[hybrid DFT (HSE06)] Ta2NbWRu2 in Cmmm, -1.5% uniaxial strain along [001]: volume = 15.8 Å³/atom
[DFT-PBEsol] stannite Cu2HgSnS4, +1.5% biaxial strain in the (001) plane: volume = 21.0 Å³/atom
[Stillinger-Weber (force field)] Cd4ZnS4Te in Imm2 (remark: without LO-TO splitting): highest zone-center phonon frequency = 428 cm-1
[hybrid DFT (HSE06)] B2 TiCo in Pm-3m, +6.75% shear strain between [001] and [110]: calculated band gap = 0.00 eV; vs observed: unstrained TiCo (Pm-3m): band gap = 0 eV (a metal, no gap)
[HISS] HfRuVSi2 in I-4m2 (remark: doubtful): lowest optical phonon at the zone centre (negative if imaginary) = 124.1 cm⁻¹
[TASK] ZnTe in P-3m1: calculated smallest direct gap = 1.870 eV; vs observed: ZnTe (F-43m): band gap = 2.26 eV (bulk)
[DFT (r2SCAN)] Cs3TaO2S2 in Imm2, at 2 GPa (remark: without LO-TO splitting): highest zone-center phonon frequency = 858 cm-1
[r2SCAN+D3(BJ)-ATM] HfSc3Ta4Ga4 in I4mm, -4.5% uniaxial strain along [100] (remark: doubtful): energy relative to the unstrained cell = 35.02 meV/atom
[DFT (LDA)] CsZn4P2As in P4/mmm: shear modulus (Hill average) = 27.33 GPa, Young's modulus (Hill average) = 68.71 GPa, elastic constant C11 = 110.5 GPa, elastic constant C12 = 21.15 GPa, elastic constant C13 = 26.40 GPa, elastic constant C33 = 65.65 GPa
[DFT-PBEsol] AlTlBi2 in I-42d: bulk modulus = 36 GPa
[rMS-RPBEl] ZrRh2Zn in Fm-3m: volume = 15.4 Å³/atom
[DFT-PBEsol] CsRbNaP in P6_3mc (remark: doubtful): hole mass (harmonic mean over directions) = 2.948 m_e
[DFT-PBEsol] Ga2Al3N3P2 in R3m, at 7.5 GPa: volume = 13.4 Å³/atom
[DFT-PBEsol] Ta2V3Ge in R-3m: density of states within about 0.2 eV of the Fermi level = 0.986 states/eV per atom, shear modulus (Hill average) = 80.78 GPa, Young's modulus (Hill average) = 214.3 GPa, elastic constant C11 = 283.0 GPa, elastic constant C12 = 160.9 GPa, elastic constant C13 = 149.9 GPa
[hybrid DFT (HSE06)] NbW in Cmmm, at 5 GPa: density of states within about 0.2 eV of the Fermi level = 0.585 states/eV per atom, mean Fermi velocity = 7.924 10⁵ m/s
[DFT-PBEsol] Pd2Ni4ZnCd5 in I4/mmm: volume = 14.6 Å³/atom
[r2SCAN+rVV10] CuAuV2O6 in R3 (remark: doubtful: it relaxed to a cell whose proportions differ from the given one's by over 8%): mean electron effective mass = 2.77 m_e
[hybrid DFT (HSE06)] Al4GaSb4As in Imm2 (remark: doubtful: it includes the strain energy of another functional's geometry): formation energy = -0.33 eV/atom
[DFT (r2SCAN)] Li2ScBiTe4 in P2/m (remark: doubtful): mean electron effective mass = 0.69 m_e
[r2SCAN+D3(BJ)-ATM] BiTeF in P6_3mc, -1% biaxial strain in the (0001) plane: mean electronic relative permittivity = 8.030, long-wavelength refractive index (mean over directions) = 2.834
[rigid-ion Morse (force field)] rutile SnO2 in P4_2/mnm, -1.2% uniaxial strain along [100]: volume = 11.9 Å³/atom; vs observed: unstrained SnO2 (P42/mnm): volume = 11.92 Å³/atom (diffraction)
[PET-OMAD-S (machine-learned potential)] Ga3AlB3N7 in R3m: lowest optical phonon at the zone centre (negative if imaginary) = 82.98 cm⁻¹
[PET-OMat-S (machine-learned potential)] NbTiSi4 in Amm2: bulk modulus = 144 GPa
[PBEsol+DMFT] TiIrBi in F-43m: largest lasting moment of a d shell in the paramagnet = 0.000 μB, largest instantaneous moment of a d shell = 1.577 μB